Simulation summary

crystal & space group & case & functional & remark & result & experiment \\
\hline
RuSbS & #14 & - & evGW0 from r2SCAN & - & minimum vertical QP gap in eigenvalue-only self-consistent GW with fixed W (evGW0) 1.54 eV & - \\
Nb12InSn3 & Pmmm & (102) surface & r2SCAN & - & E$_{surf}$ 2.10 J/m² & - \\
SmBi$_{3}$O$_{6}$ & #146 & - & r2SCAN & 4f levels left out & computed E$_{gap}$ 2.69 eV & - \\
Hf2Al3 & Fdd2 & - & r2SCAN & - & shear modulus G 76 GPa; elastic modulus 188 GPa & - \\
Te3Se & C2/m & - & r2SCAN+rVV10 & - & bulk modulus B 51 GPa & - \\
TeF$_{4}$ & #19 & - & r2SCAN+rVV10 & - & bulk modulus B 20 GPa & - \\
Ag2GeS3 & Cmc21 & - & HSE06+D3 & - & heat of formation -0.28 eV per atom & formation enthalpy = -198 kJ/mol (298 K, EMF) \\
AgCuS & #63 & - & HSE06 & - & volume 19.2 Å³/atom & volume = 18.00 Å³/atom (diffraction) \\